Within PET-OMat-S (machine-learned potential), Cs3RbN6Cl2 (space group P4) is found to have a volume per atom of 27 Å³/atom.
Within PBEsol, Hf₅Se (space group C2/m, no. 12) is found to have a volume per atom of 20 Å³/atom.
CaMgGe (space group P4/nmm) was studied in r2SCAN, where its volume per atom equals 24 Å³/atom.
Within PBEsol, Bi₂InTe (space group P1̄, no. 2) is found to have a volume per atom of 32 Å³/atom.
Within PBEsol, ZrSi₂ (space group P6/mmm, no. 191) is found to have a volume per atom of 16 Å³/atom. Experiment gives ZrSi2 (Cmcm) a volume of 16.71 Å³/atom (diffraction).
CaYPS (space group R3m) was studied in PET-OMat-S (machine-learned potential), where its volume per atom equals 23 Å³/atom.
Bi₂Ni (space group C2/m, no. 12) (at 1.5 GPa) was studied in WC, where its volume per atom equals 23 Å³/atom.
BeZnSi₂Bi₄ (space group I4̄, no. 82) was studied in N12, where its volume per atom equals 29 Å³/atom.
Within HSEsol, PtCaGe (space group Imm2, no. 44) (at 4.5 GPa) is found to have a volume per atom of 18 Å³/atom. When PtCaGe (Pnma) at ambient pressure is measured, the volume is 19.59 Å³/atom (diffraction).
hexagonal Gd₂O₃ was studied in rigid-ion Morse (force field), where its volume per atom equals 15 Å³/atom. Measurements on Gd2O3 (Ia-3) find a volume of 15.70 Å³/atom (diffraction).
Ga₂Al₂YSr (space group Imm2, no. 44) was studied in SevenNet-l3i5 (machine-learned potential), where its volume per atom equals 22 Å³/atom.
PtB₂ (space group Pmmn, no. 59) was studied in AM05, where its volume per atom equals 10 Å³/atom.
Within LDA, Ge2N2O (space group Cmc21) (-2% uniaxial strain along [010]) is found to have a volume per atom of 13 Å³/atom. In the lab, unstrained Ge2N2O (Cmc21) shows a volume of 13.68 Å³/atom (diffraction).
Within PET-OMat-S (machine-learned potential), Al₃AsSb₂ (space group Imm2, no. 44) (at 3 GPa) is found to have a volume per atom of 26 Å³/atom.
Within PBEsol, LiBaP (space group P6₃/mmc, no. 194) is found to have a volume per atom of 25 Å³/atom.
Sn₂Ge₂S₃Se (space group Cm, no. 8) was studied in r2SCAN (remark: doubtful: it relaxed to a cell whose proportions differ from the given one's by over 8%), where its volume per atom equals 24 Å³/atom.
Within PET-OMat-S (machine-learned potential), SnGe₅Si₂ (space group Cmm2, no. 35) (+3% biaxial strain in the (001) plane) is found to have a volume per atom of 25 Å³/atom.
Within r2SCAN+D3(BJ), NbReS3Se (space group P3m1) is found to have a volume per atom of 19 Å³/atom.
Within MACE-MPA-0 (machine-learned potential), Cs₂Ge₂O₃ (space group R3̄m, no. 166) is found to have a volume per atom of 26 Å³/atom.
Within r2SCAN+SOC, Na2Sb2STe2Se (space group P1) is found to have a volume per atom of 31 Å³/atom.
Within PBEsol, Sn₃Rh₄Nb₄Sb (space group P4̄3m, no. 215) (+1% biaxial strain in the (111) plane) is found to have a volume per atom of 19 Å³/atom.
B7N4P3 (space group I-4m2) (at 3 GPa) was studied in PET-OMAD-S (machine-learned potential), where its volume per atom equals 8 Å³/atom.
Within PBEsol, AuCuPd₂V₆ (space group Amm2, no. 38) (remark: doubtful: it relaxed to a cell whose proportions differ from the given one's by over 8%) is found to have a volume per atom of 14 Å³/atom.
Within CHGNet 0.3.0+D3(BJ) (machine-learned potential), In₆As₅N (space group P31m, no. 157) (+0.5% biaxial strain in the (10-10) plane) is found to have a volume per atom of 26 Å³/atom.
GeP (space group P-3m1) was studied in r2SCAN+D3(BJ) (remark: doubtful: it relaxed to a cell whose proportions differ from the given one's by over 8%), where its volume per atom equals 21 Å³/atom. In experiments on GeP (C2/m), the volume is 20.75 Å³/atom (90 K, diffraction).
Al₃InP₃Sb (space group Pmm2, no. 25) (-3% biaxial strain in the (001) plane) was studied in LDA, where its volume per atom equals 22 Å³/atom.
orthorhombic LaScO3 (space group Pnma) (+2.4% uniaxial strain along [010]) was studied in r2SCAN+D3(BJ)-ATM, where its volume per atom equals 13 Å³/atom. In experiments on unstrained LaScO3 (Pnma), the volume is 13.31 Å³/atom (diffraction).
GaPd₂Mg (space group P4/mmm, no. 123) was studied in HSE12s, where its volume per atom equals 15 Å³/atom.
chalcopyrite CuGaS2 (space group I-42d) (+1.5% biaxial strain in the (001) plane) was studied in PET-MAD-S 1.6 (machine-learned potential), where its volume per atom equals 19 Å³/atom. When unstrained CuGaS2 (I-42d) is measured, the volume is 18.75 Å³/atom (diffraction).
Ag₅Ni (space group Cmmm, no. 65) (+1.5% biaxial strain in the (001) plane) was studied in EAM (force field), where its volume per atom equals 16 Å³/atom.
Within PET-OMat-S (machine-learned potential), Sn₅SSe₂Te₂ (space group R3̄m, no. 166) is found to have a volume per atom of 29 Å³/atom.
Within r2SCAN, MgCaSeS (space group Amm2, no. 38) (-1.2% uniaxial strain along [010]) is found to have a volume per atom of 24 Å³/atom.